Computed values

We ran DFT-r2SCAN on RaFeAsO [P4/nmm] and found that its mean atomic volume is 24 Å³/atom. When Ho3Ga5O12 garnet (T = 300 K) is calculated with DFT-r2SCAN, the phonon thermal conductivity is 6.6 W/(m K), the polycrystalline lattice thermal conductivity (100 nm grain size) is 3.2 W/(m K) and the phonon thermal diffusivity is 2.4 mm²/s. Experimentally, it has a thermal conductivity of 6.5 W/(m K) (300 K). When YAu4Si2 [Cmmm] is calculated with DFT-r2SCAN, the silicon electric field gradient (Vzz) is 0.17 ×10²¹ V/m² and the Si-site field-gradient asymmetry parameter is 0.74. We ran DFT-r2SCAN on trigonal BiKCsF6 [No. 163] and found that its magnetization M is 0.0 μ_B/atom. We ran r²SCAN with HSE06 band edges on vanadium at the Al position in Ruddlesden-Popper Al2La2SrO7 [No. 139] (growth conditions most conducive to defect formation) and found that its energy of formation for net charge +2 with the electron chemical potential at the VBM is -4.95 eV, its energy of formation for net charge +1 with the electron chemical potential at the VBM is -2.77 eV and its energy of formation for net charge 0 with the electron chemical potential at the VBM is 0.15 eV. We ran HSE06+SOC on valence-band holes in tetragonal CdCu2O4 [No. 141] and found that its absolute Seebeck coefficient S(T = 900 K) at doping level N = 1e+18 cm⁻³ is 901 μV/K, its absolute Seebeck coefficient S(T = 900 K) at doping level N = 1e+19 cm⁻³ is 703 μV/K, its absolute Seebeck coefficient S(T = 900 K) at doping level N = 1e+20 cm⁻³ is 505 μV/K and its absolute Seebeck coefficient S(T = 900 K) at doping level N = 1e+21 cm⁻³ is 307 μV/K. When orthorhombic IrFe5Ti6 [No. 65] is calculated with r²SCAN+SOC, the orbital moment μL of Ir for b-axis magnetisation is 0.026 μ_B and the Ir orbital moment for magnetization along the c axis is 0.030 μ_B. When tetragonal Pt2FeHf [No. 123] is calculated with DFT-r2SCAN, the platinum electric field gradient (Vzz) is 4.45 ×10²¹ V/m² and the Pt-site field-gradient asymmetry parameter is 0.99.